Simulation summary

B20 AlPt, -0.8% (111) biaxial strain; r²SCAN; min. optical phonon freq. at Γ (imag. as negative): 100.5 cm^-1
ZrTaSnSe6 (P3m1); HSE06; calculated band gap: 0.00 eV
ordered BiSbS0.5Se0.5Te2 (Cm), +2% [001] uniaxial strain, lateral dimensions fixed; optPBE-vdW; strain energy E$_{s}$: 2.520 meV per atom; uniaxial stress (tension positive): 1.220 GPa
BTe (No. 42); r²SCAN+D3(BJ) (remark: without LO-TO splitting); highest-frequency Γ mode without LO–TO splitting: 947 cm^-1
HgS (mercuric sulfide) (No. 136); HSEsol; calculated E$_{g}$^dir: 0.408 eV; vs experiment: HgS (P3121): band gap = 2.0 eV (red form)
InB$_{4}$NAs$_{4}$ (No. 160); r²SCAN; average volume per atom: 14.2 Å³ per atom
LuRb$_{2}$SbTe$_{4}$ (No. 10); r²SCAN; mean bond length between the Lu site and its 6 nearest neighbours: 3.062 Å
Zn2Cd2OTe3 (C2); PBEsol; average volume per atom: 25.4 Å³ per atom
GaInAlBAs$_{4}$ (No. 6), at 6 GPa; vdW-DF2 (remark: doubtful: the gap is so narrow that the bands may be crossed or inverted); calculated E$_{g}$^dir: 0.056 eV
Sn$_{3}$MgO$_{4}$ (No. 107); MVS; calculated band gap: 1.46 eV
SnCaSr$_{2}$O (No. 123); r²SCAN; crystallographic density D$_{x}$: 4.528 g/cm3; ⟨d$_{NN}$⟩: 2.715 Å; mean nearest-neighbour (NN) distance of calcium for a coordination number of 2: 2.460 Å; mean nearest-neighbour (NN) distance of strontium for a coordination number of 2: 2.554 Å
GaInMgTe$_{4}$ (No. 82); PBEsol; θ$_{D}$ from the mean sound velocity: 176.4 K
GaY$_{4}$N$_{5}$ (No. 71), constrained to the Sc$_{4}$GaN$_{5}$ lattice; PBEsol (remark: without LO-TO splitting); highest-frequency Γ mode without LO–TO splitting: 751 cm^-1
NaNiO$_{2}$ (sodium nickelate) (No. 14), applied [100]–[010] shear of +1.5%; GAM; calculated band gap: 0.00 eV
D019 SnFe$_{3}$, [1$\bar{1}$00] axis strained uniaxially by -0.5%; r²SCAN; net magnetization: 1.99 μ_B/atom; vs experiment: unstrained SnFe3 (P63/mmc): saturation moment per atom = 1.7 μB (single crystal, 2 K, SQUID magnetometry)
YLaCa$_{4}$Se$_{6}$ (No. 12); r²SCAN; formation energy: -2.24 eV atom⁻¹